{"compound": "ZrPdSn", "space_group": "F-43m", "system": "temperature: 300", "method": "r2SCAN+rVV10", "lattice thermal conductivity along c at 300 K by the Boltzmann equation in r2SCAN [W/(m K)]": 15.91}
{"compound": "ullmannite-type BiIrSe", "system": "temperature: 300", "method": "DFT (r2SCAN)", "lattice thermal conductivity along c at 300 K by the Boltzmann equation in r2SCAN [W/(m K)]": 11.82}
{"compound": "ordered CdTe0.5S0.5", "space_group": "I-42d", "system": "temperature: 300", "method": "r2SCAN+rVV10", "lattice thermal conductivity along c at 300 K by the Boltzmann equation in r2SCAN [W/(m K)]": 3.81}
{"compound": "MgAgAs-type HfNiSn", "system": "temperature: 300", "observed": "thermal conductivity 7 W/(m K) (MgAgAs type, 298 K, approximate value)", "method": "DFT (r2SCAN)", "lattice thermal conductivity along c at 300 K by the Boltzmann equation in r2SCAN [W/(m K)]": 19.05}
{"compound": "half-Heusler ScRhTe", "system": "temperature: 300", "method": "DFT (r2SCAN)", "lattice thermal conductivity along c at 300 K by the Boltzmann equation in r2SCAN [W/(m K)]": 13.13}
{"compound": "half-Heusler LuNiSb", "space_group": "F-43m", "system": "temperature: 300", "observed": "thermal conductivity 5.9 W/(m K) (polycrystal, 300 K, less the electrons' part, laser flash)", "method": "DFT (r2SCAN)", "lattice thermal conductivity along c at 300 K by the Boltzmann equation in r2SCAN [W/(m K)]": 11.21}